Simulation summary

| Formula | Symmetry | System | Method | Remark | Result | lab value |
|---|---|---|---|---|---|---|
| tetragonal P42/nmc phase of HfO2 with La (6.25% of cation sites) and Gd (6.25% of cation sites), charge-balanced by vacancies on 3.12% of the O sublattice | - | σ = 0, single SQS configuration, Hf28La2Gd2O62 | HSE06 on r²SCAN+rVV10 geometries | not checked against measurements; the tetragonal cell is distorted, and is tetragonal only on average; 4f levels left out | theoretical band-gap energy (counting any defect levels) 5.83 eV | - |
| Ti3Sr4O10 | Cmce | - | r²SCAN+rVV10 | this method missed its lab check; its symmetry isn't settled | theoretical band-gap energy 2.27 eV | Ti3Sr4O10 (I4/mmm): band gap 3.39 eV (film, 49.3 nm, in the basal plane, ellipsometry and reflectivity) |
| vacancy-compensated Hf-doped rocksalt Al0.75Sc0.25N (Hf on 12.5% and vacancies on 4.17% of all cation sites) | - | σ = 0, single SQS configuration, Al28Sc12Hf6N48 | HSE06 on r²SCAN+rVV10 geometries | this method missed its lab check | theoretical band-gap energy (counting any defect levels) 1.69 eV | - |
| m-Hf0.5Zr0.5O2 (space group P21/c) with substitutional Y at 3.12% and Sc at 3.12% of cation sites plus charge-compensating vacancies at 1.56% of O sites | - | σ = 0, single SQS configuration, Hf15Zr15YScO63 | HSE06 | not checked against measurements | theoretical band-gap energy (counting any defect levels) 5.20 eV | - |
| α-PbO2-type GeO2 | - | stress-free, space group Pbcn | HSE06 on r²SCAN+rVV10 geometries | not checked against measurements; the α-PbO2-type cell's phonons weren't tested | theoretical band-gap energy 4.03 eV | - |
| a stack of MoSe2, WSe2 and WSe2 (bottom to top) in AbA BcB CbC stacking | - | sites lettered from the bottom, anions in capitals, strained to a common lattice | HSE06 on r²SCAN+rVV10 geometries | not checked against measurements | theoretical band-gap energy 1.50 eV | - |
| wurtzite GaN with Sb on 8.33% of the cation sites | - | stress-free, one quasi-random Ga44Sb4N48 cell | r²SCAN+rVV10 | the same calculation in HSE06 missed its lab check | theoretical band-gap energy (counting any defect levels) 0.85 eV | - |
| ZrO2 in the tetragonal P42/nmc structure with Ga replacing 6.25% of the cations, charge-balanced by vacancies on 1.56% of the O sites | - | epitaxially strained to the (111) plane of the polar phase at +1% biaxial strain, in its own lowest-energy orientation, single Zr30Ga2O63 SQS | r²SCAN | not checked against measurements | theoretical band-gap energy (counting any defect levels) 4.42 eV | - |